Q: What does r²SCAN linear response give for Ni2PdO3 (nickel palladium oxide) (P-3m1)?
A: The magnon band width W_mag (linear-response method) is 314 meV, the Weiss constant θ from linear-response Jij is -645 K and the spin-wave velocity (linear response) is 86.6 km s⁻¹.

Task: estimate the HSE06 hybrid DFT result for TiMg4Ge3O12 (P1).
Answer: heat of formation -2.42 eV atom⁻¹

Task: estimate the DFT (PBE) result for L10 iron platinum (P4/mmm).
Answer: ρ_calc 14.86 g/cm^3, signed distance to the hull of all other phases (positive above) -51 meV atom⁻¹, E_coh 5.46 eV atom⁻¹ and Fermi-level density of states 0.66 per eV per atom
In the lab, FePt (tetraferroplatinum, tetragonal, P4/mmm) shows a density of 15.16 g/cm³.

Task: estimate the r²SCAN+U result for iron(II) oxide (P2/m).
Answer: computed band gap Eg 1.84 eV

Task: estimate the HSE06 hybrid DFT result for BiAsPoS2 (P21/c).
Answer: computed minimum vertical gap between the valence and conduction bands 1.53 eV

Task: estimate the G0W0 with the Wannier-Mott model (from r²SCAN) result for Rb2Sn2O3 (I213).
Answer: G0W0-BSE energy of the first direct exciton 2.72 eV

Q: What does r²SCAN+D4 give for HgNO3 (C2/m)?
A: The average volume per atom is 15.6 Å3/atom.
Experimentally, HgNO3 (P21) has a volume of 15.12 Å³/atom (diffraction).

Q: What does r2SCAN meta-GGA give for MgBeAl2 intermetallic (Cmcm)?
A: The computed band gap Eg is 0.00 eV.

Q: What does r2SCAN meta-GGA give for SrAg2Sn2 intermetallic (I4/mmm)?
A: The ρ_calc is 6.99 g/cm^3, the signed distance to the hull of all other phases (positive above) is -13 meV atom⁻¹ and the Fermi-level density of states is 0.31 per eV per atom.

Q: What does r²SCAN+rVV10 give for Ba4BiBr5 (P2/m)?
A: The average volume per atom is 39.9 Å3/atom.

Q: What does r2SCAN meta-GGA give for CaSc2HfO6 (calcium scandium hafnium oxide) (P21)?
A: The ρ_calc is 5.64 g/cm^3 and the E_coh is 7.03 eV atom⁻¹.

Q: What does r2SCAN meta-GGA give for zinc tungstate (P2/c)?
A: The electronic dielectric permittivity εel (r2SCAN meta-GGA) is 4.91.

Q: What does r²SCAN+rVV10 give for RbSnF3 (rubidium tin fluoride) (R3m)?
A: The average volume per atom is 20.6 Å3/atom.
Measurements on RbSnF3 (P21/c) find a volume of 20.64 Å³/atom (296 K, diffraction).

Q: What does r²SCAN+U give for CaNiTi2O6 (calcium nickel titanium oxide) (R3)?
A: The net spin moment is 0.00 μB/atom.

Q: What does r²SCAN+rVV10 give for Sr2BiTaO6 (strontium bismuth tantalum oxide) (P21/c)?
A: The heat of formation is -2.83 eV atom⁻¹.

Q: What does r2SCAN meta-GGA give for copper(II) chloride (C2/c)?
A: The current spin polarization P (maximized over direction) is 0.0 %, the largest altermagnetic band splitting is 0.00 eV, the average AM spin splitting is 0.000 eV and the energy by which the lowest altermagnetic ordering is favored over its best non-AM competitor is -17.8 meV per magnetic atom.

Task: estimate the r2SCAN meta-GGA result for Ca2O (calcium oxide) (R-3m).
Answer: ρ_calc 2.49 g/cm^3, E_coh 4.30 eV atom⁻¹ and Fermi-level density of states 0.159 per eV per atom

Q: What does r²SCAN+rVV10 give for OsCl4 (I4/mmm)?
A: The heat of formation is -0.41 eV atom⁻¹.
When OsCl4 (cubic, P4332) is measured, the formation enthalpy is -255 kJ/mol, or -0.529 eV/atom (298 K).

Task: estimate the r2SCAN meta-GGA result for Ca5CdPb3 intermetallic (P63/mcm).
Answer: average volume per atom 30.2 Å3/atom

Task: estimate the DFT (PBE) result for Cs2PtS2 (cesium platinum sulfide) (Immm).
Answer: computed band gap Eg 1.20 eV

Task: estimate the r2SCAN meta-GGA result for Lu6Co22P (lutetium cobalt phosphide) (Fm-3m).
Answer: net spin moment 1.13 μB/atom

Q: What does r2SCAN meta-GGA give for UTa4C5 (uranium tantalum carbide) (R-3m)?
A: The average volume per atom is 11.8 Å3/atom.

Q: What does r2SCAN meta-GGA give for Na2CaPbO4 (sodium calcium lead oxide) (P2/c)?
A: The ρ_calc is 5.53 g/cm^3 and the E_coh is 4.22 eV atom⁻¹.

Q: What does r2SCAN meta-GGA give for Ta3MoB4 (tantalum molybdenum boride) (Pmm2)?
A: The modulus of elasticity in shear is 217.3 GPa and the Young's modulus (Y) is 527 GPa.

Q: What does DFT (PBE) give for V3O5F (Pmn21)?
A: The modulus of elasticity in shear is 91 GPa and the Young's modulus (Y) is 236 GPa.

Q: What does r2SCAN meta-GGA give for Sr3N2Te (Pnma)?
A: The computed minimum vertical gap between the valence and conduction bands is 0.29 eV.

Task: estimate the r²SCAN+U result for CsNiO2 (cesium nickel oxide) (C2/c).
Answer: average volume per atom 22.1 Å3/atom

Q: What does r2SCAN meta-GGA give for Mn3Fe2Ga2 (I4/mmm)?
A: The heat of formation is -0.07 eV atom⁻¹.

Q: What does r2SCAN meta-GGA give for CrNiSbO6 (P42nm)?
A: The heat of formation is -1.57 eV atom⁻¹.

Task: estimate the r2SCAN meta-GGA result for LaScCu4Si4 (lanthanum scandium copper silicide) (P4/mmm) (spin-restricted).
Answer: average volume per atom 15.8 Å3/atom

Q: What does DFT (PBE) give for BiOF (P4mm)?
A: The heat of formation is -1.76 eV atom⁻¹.

Task: estimate the r2SCAN meta-GGA result for Sc2NiSi2 (C2/m).
Answer: heat of formation -0.89 eV atom⁻¹